| crystal | symmetry | system | experiment | functional | remark | result |
|---|---|---|---|---|---|---|
| TaNbRu2 | Pmmm, No. 47 | - | - | PW91 | - | N(E) within ~0.2 eV of EF 1.122 states/eV per atom; average band velocity magnitude at EF 3.979 10⁵ m/s |
| Ni (nickel) | Fm-3m, No. 225 | - | volume 10.94 Å³/atom (293 K, diffraction) | r2SCAN | - | volume per atom 10.5 Å³/atom |
| Ba2EuGa2Al3 | P63/mmc, No. 194 | - | - | PBE+U | - | lattice parameter a 5.872 angstrom; cell length c 14.81 angstrom |
| WPdGe | P-62m | - | - | PET-OMAD-S (machine-learned potential) | without LO-TO splitting | highest-frequency Γ mode without LO–TO splitting 295 cm⁻¹ |
| Ba2ZrSnO6 | Fm-3m, No. 225 | biaxially strained by +1% in the (001) plane | unstrained BaZr0.5Sn0.5O3 (alloy, Pm-3m): band gap 4.2 eV (UV-vis diffuse reflectance at room temperature) | PBE | - | theoretical band gap Eg 3.51 eV |
| Li2GaAlO4 | C2/m, No. 12 | biaxially strained by +2% in the (001) plane | - | PBE | - | volume per atom 8.9 Å³/atom |
| K2AgAlCl6 | Fm-3m | +0.8% biaxial strain in the (001) plane | - | PBE | - | E_strained − E_unstrained 0.423 meV atom⁻¹; mean biaxial stress (tension positive) 0.316 GPa |
| HfGeSi4N8 | I-4, No. 82 | biaxially strained by -3% in the (001) plane | - | GFN1-xTB (tight binding) | - | E_strained − E_unstrained 12.89 meV atom⁻¹; mean biaxial stress (tension positive) -6.140 GPa |
| SrMgO2 | R-3m, No. 166 | - | - | PBE | - | volume per atom 13.7 Å³/atom |
| HfSnS3Se | Cm | +1% biaxial strain in the (001) plane | - | PBE+D3(BJ) | - | volume per atom 23.4 Å³/atom |
| Na2ZnFeF7 | Ima2, No. 46 | - | - | PBE+U | - | maximum site-projected spin moment 4.430 Bohr magnetons |
| Si2GeSn | P3m1 | +1.5% uniaxial strain along [0001] | - | r2SCAN | - | lattice parameter a 4.063 angstrom; cell length c 13.66 angstrom; D_calc 4.208 g/cm3; avg. NN distance rNN 2.482 angstrom; d_min(Ge–first shell) 2.467 angstrom; maximum distance from Ge to its first-shell neighbors 2.569 angstrom |